First-principles data

Calculations on ordered HgSe0.5Te0.5 (R3m) with PET-OMAD-S+D3(BJ) (machine-learned potential) yield an average volume per atom of 30.6 Å3/atom. Calculations on PdNi3 (Fm-3m) (at 6 GPa) with MEAM (force field) yield an average volume per atom of 11.7 Å3/atom. With GGA-PBEsol, we obtain for GaAl5N6 (P3m1) an average volume per atom of 10.6 Å3/atom. Calculations on Si5CGe4 (R3m) (uniaxial [0001] strain of +2%) with GFN1-xTB (tight binding) yield an average volume per atom of 20.7 Å3/atom. With GGA-PBEsol, we obtain for InAl5N5Sb (P3m1) (-1% biaxial strain parallel to (0001)) an average volume per atom of 13.3 Å3/atom. Calculations on Sn2GeC7 (Imm2) with GGA-PBEsol yield an average volume per atom of 11.3 Å3/atom. With GGA-PBE, we obtain for Pb2HfTiO6 (P4mm) (at 10 GPa) an average volume per atom of 12.8 Å3/atom. Calculations on Ni3N (P6322) with PET-OMat-S (machine-learned potential) yield an average volume per atom of 9.8 Å3/atom. Calculations on ordered Sn0.75Si0.25 (P3m1) with PET-OMat-S (machine-learned potential) yield an average volume per atom of 32.3 Å3/atom. With GGA-PBEsol, we obtain for Ti5C2N3 (R-3m) (-2% biaxial strain parallel to (0001)) an average volume per atom of 9.3 Å3/atom. Calculations on Ni6GaAl (P4/mmm) (+1.5% biaxial strain in the (001) plane) with GGA-PBEsol yield an average volume per atom of 11.1 Å3/atom. Calculations on ordered Hf0.6Zr0.4N (R-3m) (uniaxial [010] strain of -3%) with GGA-PBE yield an average volume per atom of 11.7 Å3/atom. With PET-MAD-S 1.6 (machine-learned potential), we obtain for TiO2 (P42/nmc) an average volume per atom of 9.9 Å3/atom. Measurements on TiO2 (P42/mnm) find a volume of 10.39 Å³/atom (diffraction). Calculations on skutterudite CoAs3 (Im-3) with SevenNet-0 (machine-learned potential) yield an average volume per atom of 17.7 Å3/atom. In experiments on it, the volume is 17.20 Å³/atom (diffraction). With MACE-MPA-0 (machine-learned potential), we obtain for ordered WGe0.8Si1.2 (Cm) (+2% biaxial strain parallel to (001)) an average volume per atom of 14.6 Å3/atom. Calculations on Co5Pt2Cu (P3m1) (+0.5% biaxial strain parallel to (0001)) with GGA-PBEsol yield an average volume per atom of 12.1 Å3/atom.